DFT results

| crystal | symmetry | case | lab value | functional | remark | result |
|---|---|---|---|---|---|---|
| hexagonal Na3P | P63/mmc | - | - | PBE+D3(BJ) | - | calculated energy band gap 0.41 eV |
| cassiterite (SnO₂) | - | - | volume = 11.97 Å³/atom (diffraction) | PET-OMat-S+D3(BJ) (machine-learned potential) | - | cell volume per atom 12.4 A^3/atom |
| ReSTe | F-43m | - | - | LDA | doubtful: the gap is so narrow that the bands may be crossed or inverted | calculated energy band gap 0.04 eV |
| Al3InN4 | Cm | (010) surface, 4.8 Å film | - | PBEsol | - | EA 4.14 eV |
| ZrTi2N3 | C2/c | - | - | PBEsol | - | electronic DOS in a window of about ±0.4 eV centered on the Fermi energy 0.411 states/eV per atom |
| TaMoS2Se2 | P-6m2 | Sb substituting for Mo, 1 in 4 | - | PBE+D3(BJ) | - | unit-cell parameter a 3.364 Å; unit-cell parameter c 12.19 Å; average bond length at the dopant site (6 nearest neighbors) 2.687 Å; relative change in mean atomic volume 3.538 % |
| Sn2CGe | R3m | (11-20) surface, 3.9 Å film | - | LDA | - | IP 4.66 eV |
| ordered Mg₀.₅Zn₀.₅O | No. 156 | - | - | PBEsol | - | unit-cell parameter a 3.265 Å; unit-cell parameter c 5.124 Å; density 4.271 g/cc; average distance from each atom to its closest neighbor 1.971 Å; mean separation ⟨d⟩ between magnesium and its 4 closest neighbors 1.971 Å |